DFT results

The (001) face of Ag4WO4 (silver tungsten oxide) (I4/mmm) (9.7 Å film) was studied in PET-OMat-S (machine-learned potential), where its specific surface energy equals 0.26 J/m².
In experiments on bulk CuGaS2 (phase not stated), the band gap is 2.5 eV (single crystal, approximate). The (11-20) face of CuGaS2 (copper gallium disulfide) (P3m1) (3.7 Å film) was studied in DFT-PBEsol, where its calculated band gap Eg equals 2.02 eV.
Within PBE+D3, ordered Sn0.5Si0.5O2 (Pnc2) is found to have a directionally averaged hole effective mass (harmonic mean) of 1.904 m0.
HfZr2N3 (hafnium zirconium nitride) (I4/mmm) was studied in DFT-PBE, where its c33 equals 544.9 GPa, its c44 equals 119.0 GPa, its isotropic Poisson ratio (VRH) equals 0.251, its longitudinal acoustic velocity (polycrystalline average) equals 7.022 km/s, its transverse sound velocity vt of the polycrystalline aggregate equals 4.051 km/s and its ΘD (elastic) equals 585.1 K.
A N dopant on a C site (N_C) in zirconium carbosulfide MAX phase (1 in 8) was studied in DFT-r2SCAN, where its density of states N(E) averaged over approximately EF ± 0.4 eV equals 0.230 states/eV per atom.
Within DFT-PBE, the (10-11) face of NaHg2 intermetallic (P6/mmm) (10.7 Å film) is found to have a density of states N(E) averaged over approximately EF ± 0.2 eV of 0.379 states/eV per atom.
Within SevenNet-0 (machine-learned potential), InAg2AuO2 (indium silver gold oxide) (P2_1/m) is found to have an enthalpy of formation of -0.27 eV atom⁻¹.
When C (graphene monolayer, P63/mmc) is measured, the work function is 4.4 eV (monolayer, UPS). Within DFT (LDA), a sheet of rhombohedral graphite (C) (R-3m) (3 layers) (remark: doubtful) is found to have a vacuum work function of 4.51 eV.
Within r2SCAN+D3(BJ), an atomically thin sheet of ordered PtS0.5Se1.5 (P2/m) (1 layer) is found to have a calculated smallest direct gap of 1.660 eV.
Within DFT-PBEsol, a Ge dopant on a Ga site (Ge_Ga) (site 2 of 2) in ordered Ga0.5Al0.5N (P3m1) (1 in 8) is found to have a substitutional energy of 2.47 eV.
a Zr3C2N(10-10) slab (P6_322) (4.9 Å film) was studied in DFT (LDA), where its calculated band gap Eg equals 0.00 eV.
Experiment gives WSi2 (I4/mmm) a = 3.2, c = 7.81 Å (C11b) and a density of 9.87 g/cm³ (tetragonal, theoretical density). Within DFT-PBEsol, tetragonal tungsten disilicide (I4/mmm) is found to have a cell parameter a of 3.207 angstrom, a cell parameter along the c axis of 7.827 angstrom, a density of 9.904 g/cc, an average nearest-neighbor distance of 2.598 angstrom and a min. internuclear distance of 2.591 angstrom.
L12 Au3Pd (Pm-3m) was studied in rev-vdW-DF2, where its volume per atom equals 16.8 Å3/atom.
In the lab, HfS3 (P21/m) shows a = 5.092, b = 3.595, c = 8.967 Å (diffraction, on the paper's own axes). HfS3 (hafnium trisulfide) (P2_1/m) (under +1.5% of biaxial strain in the (001) plane) was studied in PBE+D3(BJ), where its cell parameter a equals 5.121 angstrom, its b equals 3.626 angstrom and its cell parameter along the c axis equals 8.805 angstrom.
a L21 Co2MnSi(110) slab (5.8 Å film) was studied in DFT-PBE, where its vacuum work function equals 4.74 eV.
Ta3Ge4Si2 (C2) was studied in DFT-PBEsol, where its volume per atom equals 15.3 Å3/atom.
Measurements on MgCl2 (R-3m) find a band gap of 9.2 eV. Within LDA (VWN), β-magnesium dichloride (P-3m1) is found to have a calculated smallest direct gap of 4.960 eV.
The (11-20) face of MgS2 (magnesium sulfide) (R-3m) (10.0 Å film) was studied in DFT-r2SCAN, where its average nearest-neighbor distance equals 2.233 angstrom, its height difference between the highest and lowest nuclei in the film equals 7.944 angstrom and its min. internuclear distance equals 2.078 angstrom.
Within RPBE, AgPS3 (C2/m) is found to have a calculated smallest direct gap of 1.643 eV.
a SnGeSiN4(010) slab (P2_1/m) (6.2 Å film) was studied in DFT-PBE (remark: doubtful: it includes the strain energy of another functional's geometry), where its specific surface energy equals 1.67 J/m².
Within DFT-r2SCAN, Se substituting for N (site 2 of 4) in NbMoN2 (P3m1) (25% Se) is found to have a density of states N(E) averaged over approximately EF ± 0.4 eV of 0.473 states/eV per atom.
Within MACE-MPA-0 (machine-learned potential), a neutral missing Co atom (v_Co) in B20 cobalt monosilicide (P2_13) (32-atom cell, Co-rich) is found to have a formation energy E_f of 1.51 eV.
The (110) surface of rock-salt LiCl (Fm-3m) (19.7 Å film) was studied in DFT-r2SCAN, where its average nearest-neighbor distance equals 2.484 angstrom, its height difference between the highest and lowest nuclei in the film equals 18.13 angstrom and its min. internuclear distance equals 2.363 angstrom.
a hexagonal SnTi3(0001) slab (9.4 Å film) was studied in PW91 (remark: doubtful: it includes the strain energy of another functional's geometry), where its specific surface energy equals 1.49 J/m².